First-principles data

crystal  symmetry  case  method  remark  result  lab value
GaBr2I  C2/m  under 6 GPa pressure  r²SCAN  doubtful  conduction-band effective mass 1.03 m_0  -
Lu2Al3P3S3  Pmm2  -  N12  -  E_form -0.91 eV per atom  -
Ga4As3Bi  P-43m  -  GFN1-xTB (tight binding)  -  mean atomic volume 27.3 A^3/atom  -
Zr6GaN  R-3  constrained to the Ti6GaN lattice  HSE06  -  DOS within ~0.2 eV of E_F 0.567 states/eV per atom  -
Mn3FeCoGe3  P6322  -  PBEsol  -  mean atomic volume 12.6 A^3/atom  -
C14H16Cu2N8S4  P-1  under 1 GPa pressure  r2SCAN+D3(BJ)  -  maximum local spin moment 0.510 Bohr magnetons  -
HfNbSe2Te2  C2/m  (100)-plane biaxial strain: -1%  r2SCAN+rVV10  -  mean atomic volume 26.0 A^3/atom  -
SbAlB2P4  P3m1  -  rVV10  doubtful: it includes the strain energy of another functional's geometry  E_form -0.01 eV per atom  -
K4Ta3NbO12  Im-3m  -  HSE06  -  calculated lowest direct bandgap 3.353 eV  -
CrAl  Cmcm  -  r²SCAN  -  DOS within ~0.2 eV of E_F 0.695 states/eV per atom; avg. Fermi velocity v_F 3.413 10⁵ m/s; spin polarisation in the vicinity of the Fermi level -20.76 %; maximum local spin moment 2.639 Bohr magnetons  -
ScCo3B2  P6/mmm  -  LDA  -  mean atomic volume 9.7 A^3/atom  volume = 10.27 Å³/atom (diffraction)
HfTa4  Fmmm  -  SevenNet-0 (machine-learned potential)  -  mean atomic volume 18.9 A^3/atom  -
BeHgGe2P4  I-4  -  PBEsol  -  harmonic mean of the directional hole effective masses 0.191 m_0  -
CsKNa2Te2  P21/m  -  PBEsol  -  energy relative to the P4mm ordering -3.322 meV atom⁻¹  -
MnCo3  P-6m2  -  PBEsol  doubtful  K_0 240 GPa  -
A15 Nb3Si  Pm-3n  (001)-plane biaxial strain: -1.5%  OFR2  doubtful  total energy per atom referenced to zero strain 7.763 meV atom⁻¹  -